Simulation summary

| compound | symmetry | system | method | result | observed |
|---|---|---|---|---|---|
| Nb3Te | Pm-3n, No. 223 | - | r2SCAN | r2SCAN electron-phonon resistivity at 300 K in the lowest-resistivity direction 34.01 micro-ohm cm | - |
| yttrium phosphate (YPO4) | I41/amd, No. 141 | temperature: 300, grain: 20 | Boltzmann equation in PET-MAD, on a structure that the potential relaxed and DFT didn't | wave-like tunneling fraction of κL at 300 K from the Boltzmann transport equation with a machine learning potential 2 %; proportion of heat-carrying phonon scattering due to 4-phonon interactions at 300 K (Peierls-Boltzmann equation, machine-learning force field) 6 %; phonon mean free path at 50% cumulative lattice thermal conductivity at 300 K (BTE, machine-learning potential) 40.4 nm; average lattice thermal conductivity at 300 K for a grain size of 20 nm (BTE, machine-learning potential) 5.92 W/m-K | - |
| Th2InH4 | I4/mcm | - | phonons alone in r2SCAN, at 300 K | electronic mean free path ℓ at T = 300 K calculated with r²SCAN 9.6 nm | - |
| Zn4TeCl6 | F-43m, No. 216 | - | r2SCAN+rVV10 | magnetic moment per atom 0.00 μB/atom | - |
| Tc2Rh | Cmcm | - | LDA | TDDFT absorption depth at 30.4 nm 11.9 nm; TDDFT absorption depth at 58.4 nm 4.2 nm; TD-DFT reflectivity R at λ = 30.4 nm 1.01 %; TD-DFT reflectivity R at λ = 58.4 nm 33.9 % | - |
| CsAgI2 | Cmc21 | - | r2SCAN | density 4.86 g/cm³; E_hull (compound itself excluded from the hull) 16 meV/atom; cohesive energy Ec 2.57 eV atom⁻¹ | - |
| NaLi3Zr2N4 | P3m1, No. 156 | - | r2SCAN | density 4.15 g/cm³; E_hull (compound itself excluded from the hull) 55 meV/atom; cohesive energy Ec 4.81 eV atom⁻¹ | - |
| K2Ba2Pt | P-3m1, No. 164 | wavelength: 633, thickness: 10 | r2SCAN, from the optical spectrum | Drude plasma frequency 3.06 eV | - |
| Zr6WSb2 | P-62m | - | PBEsol | heat of formation -0.45 eV atom⁻¹ | - |
| TlTeO2F | Cm | - | LDA | magnetic moment per atom 0.00 μB/atom | - |
| ThCu2P2 | P-3m1, No. 164 | temperature: 300 | Boltzmann equation in r2SCAN | BTE-calculated mean phonon thermal conductivity κph at 300 K using the r²SCAN functional 9.03 W/m-K; off-diagonal share of the lattice thermal conductivity at 300 K from r2SCAN Boltzmann transport 1 % | - |
| MnAl2Te4 | I-4, No. 82 | - | r2SCAN+rVV10 | heat of formation -0.55 eV atom⁻¹ | - |
| actinium dihydride (AcH2) | Fm-3m, No. 225 | - | r2SCAN | heat of formation -0.69 eV atom⁻¹ | - |
| Sc2TcIn | P4/mmm, No. 123 | - | r2SCAN | calculated band gap Eg 0.00 eV | - |
| AgBi(CO3)2 | R-3, No. 148 | - | DD-r2SCANH with spin-orbit coupling | calculated band gap Eg 4.80 eV | - |
| BiI3-type vanadium(III) bromide | - | - | r2SCAN+rVV10 | m*_DOS,e 8.18 m0; smallest principal value of the conduction-band effective mass tensor 6.02 m0; electron effective mass in the heaviest direction 15.75 m0; splitting between the lowest and next conduction bands at the conduction band minimum 0.06 eV; hole density-of-states effective mass 12.31 m0; smallest principal effective mass of holes 7.58 m0 | - |
| W5SiB2 | I4/mcm | - | a learned potential, quasi-harmonic to first order, on a structure that the potential relaxed and DFT didn't | average linear thermal expansion coefficient at 300 K (machine-learning potential) 6.0 ppm/K; mean linear thermal expansion coefficient from 300 to 1000 K predicted by a machine-learning potential 6.6 ppm/K; MLIP-predicted mode-averaged Gruneisen parameter at T = 300 K 1.99; (∂P/∂T)_V at 300 K from a machine-learned interatomic potential 5.49 MPa/K; αa(300 K) from a machine-learned interatomic potential 4.9 ppm/K; linear thermal expansion coefficient along the b axis at 300 K from a machine-learned potential 4.9 ppm/K | - |
| RbBr3 | Pnnm | - | r2SCAN | heat of formation -1.05 eV atom⁻¹ | RbBr3 (Pnma): formation enthalpy = -100 kcal/mol (298 K) |
| BPN2 | Pmn21, No. 31 | - | HSE06 | heat of formation -0.60 eV atom⁻¹ | - |
| La3Lu | I4/mmm, No. 139 | temperature: 300 | self-consistent phonons (a learned potential corrected by PBEsol, on DFT's structure as the potential relaxed it when warm) | minimum static SCPH frequency in the superlattice at 300 K with a PBEsol-corrected potential 15 1/cm; static SCPH frequency of the lowest cell-doubling mode at 300 K with a PBEsol-corrected potential 28 1/cm; static frequency ω of the lowest-lying q = 0 optical phonon at T = 300 K by SCPH on a PBEsol-corrected potential 63 1/cm; degree of anharmonicity at 300 K from SCPH with a PBEsol-corrected machine-learning potential 0.25; atomic volume at 300 K from SCPH with a PBEsol-corrected machine-learning potential 32.69 Å³/atom; phonon free energy Fph (300 K, SCPH, PBEsol-corrected machine-learning force field) -92.9 meV/atom | - |
| RhPo2 | Pa-3, No. 205 | - | r2SCAN | calculated band gap Eg 0.00 eV | - |
| Nb7Pt | F4132, No. 210 | - | r2SCAN | calculated band gap Eg 0.00 eV | - |
| ZnICl | Cmc21, No. 36 | - | r2SCAN | optical dielectric constant calculated with r2SCAN 3.37 | - |
| silver bromide (AgBr) | P4/nmm, No. 129 | - | vdW-DF-cx | mean atomic volume 25.1 Å³/atom | AgBr (Fm-3m): volume = 24.04 Å³/atom (diffraction) |